DFT results

- La2SnO2 (#139): r2SCAN+rVV10 G-modulus 34 GPa, Young's modulus E 85 GPa
- PbSb2Te4 (#166), temperature: 600, bands: hse06: Boltzmann transport with scattering in proportion to the density of states (r2SCAN's bands fitted to HSE06's, with spin-orbit coupling) Seebeck coefficient S at 600 K and zero doping for a scattering rate proportional to the density of states -58 uV/K
- ScAlO3 (R-3): a fit to the RPA's screening (on r2SCAN's bands) range-separation parameter μ 1.48 Å⁻¹
- Bi2NiO6 (#136): hybrid DFT (HSE06) (remark: without scattering by spins) lattice thermal conductivity κa at 300 K (Boltzmann transport, HSE06 hybrid functional) 12.12 W/m-K, lattice thermal conductivity along the b axis at 300 K from the Boltzmann transport equation with HSE06 12.12 W/m-K, BTE-predicted c-direction phonon thermal conductivity κph at 300 K in HSE06 13.80 W/m-K, mean phonon thermal conductivity κph at 300 K for isotopically pure material (Boltzmann transport, HSE06) 12.74 W/m-K, lattice thermal conductivity along the most conductive direction at 300 K from the Boltzmann transport equation with HSE06 13.80 W/m-K
- Sc2CoP (#38): time-dependent r2SCAN main EELS peak energy (TDDFT) 17.7 eV
- Ti3Sb (#223): DFT (PBEsol) crystal density 6.45 g cm⁻³, signed distance to the hull of all other phases (positive above) -35 meV atom⁻¹, density of states at the Fermi level 1.75 per eV per atom
- CsNO3 (#59): BSE on r2SCAN O K-edge linear dichroism 7.28 Mb, redshift of the first oxygen K-edge peak from the conduction band onset by the Bethe-Salpeter equation 5.3 eV
- AgIn5Te8 (#111): Boltzmann equation in r2SCAN+rVV10 fraction of the phonon thermal conductivity carried by interband tunneling at 300 K (r2SCAN BTE) 4.57 %, κL,max/κL,min (r2SCAN+vdW, 300 K) 2.07, vdW-corrected r2SCAN phonon thermal conductivity κph in the direction of poorest heat conduction at 300 K 1.06 W/m-K, mode-averaged phonon linewidth normalized by frequency at 300 K in r2SCAN with van der Waals corrections 1.7 %, Tr(κL)/3 at 300 K from DFT (r2SCAN) and the Boltzmann transport equation 1.82 W/m-K; vs experimental value: thermal conductivity = 1.08 W/(m K) (polycrystal, 295 K, laser flash)